[r2SCAN] GaCdSbS (R3m): cell length a = 4.258 angstrom, unit-cell edge length c = 20.75 angstrom, theoretical density = 5.136 g cm⁻³, mean nearest-neighbour (NN) spacing = 2.476 angstrom, average bond length from Ga to its 4 closest atoms = 2.546 angstrom
[r2SCAN] KMgP (P4/nmm): cell length a = 4.441 angstrom, unit-cell edge length c = 7.565 angstrom, theoretical density = 2.101 g cm⁻³, mean nearest-neighbour (NN) spacing = 2.885 angstrom, average bond length from P to its 4 closest atoms = 2.623 angstrom; vs measured: a = 4.446, c = 7.544 Å
[r2SCAN] CuNiTe (P4/nmm): cell length a = 4.068 angstrom, unit-cell edge length c = 5.783 angstrom, theoretical density = 8.671 g cm⁻³, mean nearest-neighbour (NN) spacing = 2.558 angstrom
[r2SCAN] thortveitite-type Sc2Ge2O7 (C2/m): cell length a = 6.567 angstrom, unit cell dimension b = 8.701 angstrom, unit-cell edge length c = 4.921 angstrom, theoretical density = 4.203 g cm⁻³, mean nearest-neighbour (NN) spacing = 1.804 angstrom, conventional unit cell angle β = 102.7 °
[r2SCAN] Ir₃Cd (Imm2): cell length a = 2.771 angstrom, unit cell dimension b = 9.022 angstrom, unit-cell edge length c = 4.856 angstrom, theoretical density = 18.85 g cm⁻³, mean nearest-neighbour (NN) spacing = 2.719 angstrom, average bond length from Cd to its 12 closest atoms = 2.789 angstrom
[r2SCAN] Sc₂Te (I4/mmm), ε_biax = +3% in the (001) plane: cell length a = 4.234 angstrom, unit-cell edge length c = 15.70 angstrom, theoretical density = 5.133 g cm⁻³, mean nearest-neighbour (NN) spacing = 2.945 angstrom, shortest Sc–X distance (X in the first shell) = 2.920 angstrom, distance from Sc to its farthest first-shell neighbor = 3.049 angstrom
[r2SCAN] Y2ScInN4 (Cmmm), -1.2% biaxial strain in the (001) plane: cell length a = 6.614 angstrom, unit cell dimension b = 9.407 angstrom, unit-cell edge length c = 3.391 angstrom, theoretical density = 6.195 g cm⁻³, mean nearest-neighbour (NN) spacing = 2.317 angstrom, shortest N–X distance (X in the first shell) = 2.253 angstrom
[r2SCAN] ordered In₀.₆Al₀.₄P (I4̄m2), ε_biax = +1% in the (001) plane: cell length a = 4.090 angstrom, unit-cell edge length c = 28.39 angstrom, theoretical density = 3.869 g cm⁻³, mean nearest-neighbour (NN) spacing = 2.475 angstrom, shortest In–X distance (X in the first shell) = 2.541 angstrom, distance from In to its farthest first-shell neighbor = 2.551 angstrom